Simulation summary

crystal	space group	case	measured	method	remark	result
PbVO2	R-3m	-	-	PBEsol+SOC	-	electronic DOS in a window of about ±0.2 eV centered on the Fermi energy 0.915 states/eV per atom; maximum site-projected spin moment 1.665 μB; max. abs. orbital moment on a single atom 0.050 μB
AlPt4Ti	Cmmm	-	-	PBEsol	-	compression modulus 228 GPa
RuFeMn4Ti6	I4/mmm	-	-	optB88-vdW	doubtful: it includes the strain energy of another functional's geometry	formation energy from the elements -0.41 eV/atom
Ca2CdO3	Immm	-	-	AM05	-	computed electronic band gap 0.96 eV
BiNbO4	I41/a	-	-	r²SCAN	-	orientationally averaged effective hole mass (harmonic average) 1.263 mₑ
AgHfGe	P-6m2	-	-	SevenNet-0 (machine-learned potential)	doubtful: it relaxed to a cell whose proportions differ from the given one's by over 8%	formation energy from the elements -0.29 eV/atom
Mo2HfTi2	R-3m	-	-	LDA	doubtful: it includes the strain energy of another functional's geometry	formation energy from the elements -0.09 eV/atom
In2SbGaAlAs5	Cm	-	-	AM05	-	volume per atom 26.6 Å3/atom
TlBi2O4F	C2/m	lattice fixed to that of Bi2InO4F	-	r²SCAN	-	lowest Γ-point phonon frequency excluding acoustic modes (imaginary reported as negative) 57.28 cm⁻¹; ε∞ (isotropic average) 5.918; static refractive index n(0) averaged over directions 2.433
ordered AlP0.4As0.6	I-4m2	P = 1.5 GPa	-	HSE06	-	computed smallest valence-to-conduction band gap at the same k-point 2.220 eV
AuK2Br2Cl2	Cmmm	(001) plane strained biaxially by -1%	-	optB86b-vdW	-	volume per atom 30.0 Å3/atom
chalcopyrite MgSiAs2	-	(001) plane strained biaxially by +3%	-	SevenNet-l3i5+D3(BJ) (machine-learned potential)	-	lowest Γ-point phonon frequency excluding acoustic modes (imaginary reported as negative) 73.82 cm⁻¹
Al5Rh4Nb	P4/mmm	lattice fixed to that of NbNi4Al5	-	SCAN	-	electronic DOS in a window of about ±0.2 eV centered on the Fermi energy 0.254 states/eV per atom
SnAuZr6	Pm-3	-	-	PET-OMat-S (machine-learned potential)	-	volume per atom 21.6 Å3/atom
TiTe3	P21/m	P = 8 GPa	-	LDA	-	volume per atom 23.0 Å3/atom
BaIr2Cu	R3m	-3.6% biaxial strain in the (0001) plane	-	r²SCAN	-	electronic DOS in a window of about ±0.2 eV centered on the Fermi energy 0.930 states/eV per atom; average band velocity magnitude at EF 2.913 10⁵ m/s; E_strained − E_unstrained 72.85 meV per atom; mean biaxial stress (tension positive) -14.80 GPa
PCl3	P63	P = 1 GPa	-	PBEsol+D3(BJ)	-	volume per atom 23.9 Å3/atom
SrAsH	P21/m	-	-	PET-OMat-S (machine-learned potential)	-	lowest Γ-point phonon frequency excluding acoustic modes (imaginary reported as negative) 56.61 cm⁻¹
PbCdAg2Se2Te2	Fmm2	-	-	r²SCAN	-	density ρ 6.206 g/cm3; mean distance to the closest neighbouring atom 2.689 Å; a 8.813 Å; length of lattice vector b 9.062 Å; c 12.71 Å; ⟨dNN⟩ (Pb site, 4-fold coordination) 2.809 Å
ordered In0.5GaAl0.5O3	R-3	-	-	MACE-MPA-0 (machine-learned potential)	-	volume per atom 10.8 Å3/atom
AgRb2AsF6	Fm-3m	lattice fixed to that of Rb2NaAsF6	-	HSE06	-	computed smallest valence-to-conduction band gap at the same k-point 4.703 eV
CuAuMg4	I422	-	-	HSE06	-	electronic DOS in a window of about ±0.2 eV centered on the Fermi energy 0.312 states/eV per atom
PtNiRh4La2B2	I4/mmm	-	-	HSE06	-	formation energy from the elements -0.86 eV/atom
LuYF2Cl4	C2	-	-	PBEsol	-	static εr 10.8
CaTlSeBr	R3m	-	-	rVV10	-	formation energy from the elements -1.55 eV/atom
ordered LaNi4Si0.5Ge0.5	Immm	-	-	PBEsol+DMFT	-	long-time d-shell moment in the paramagnet (maximum over sites) 0.078 μB; largest instantaneous d-shell moment m_inst 1.012 μB; effective mass enhancement 1.344
α-SnS	-	+3% biaxial strain in (001), no Poisson relaxation	-	HSE06	-	mean distance to the closest neighbouring atom 2.605 Å; minimum first-shell coordination distance d_min of Sn 2.605 Å; longest center-to-vertex distance in the Sn coordination polyhedron 2.675 Å
TiYS	P4/nmm	-	-	r²SCAN	without LO-TO splitting	highest Γ-point phonon frequency 315 cm⁻¹
rock-salt GaTe	Fm-3m	-	GaTe (C2/m): highest zone-centre phonon 284 cm⁻¹ (Raman scattering)	LDA	without LO-TO splitting	highest Γ-point phonon frequency 96 cm⁻¹
GaMn3Hf2	R-3m	+1% biaxial strain in (0001), no Poisson relaxation	-	PET-OMat-S (machine-learned potential)	-	E_strained − E_unstrained 3.227 meV per atom; mean biaxial stress (tension positive) 3.445 GPa
COS	R3m	-	-	optPBE-vdW	-	lowest Γ-point phonon frequency excluding acoustic modes (imaginary reported as negative) 101.8 cm⁻¹
Al2Ga3N4P	R3m	-	-	PET-OMAD-S (machine-learned potential)	-	compression modulus 153 GPa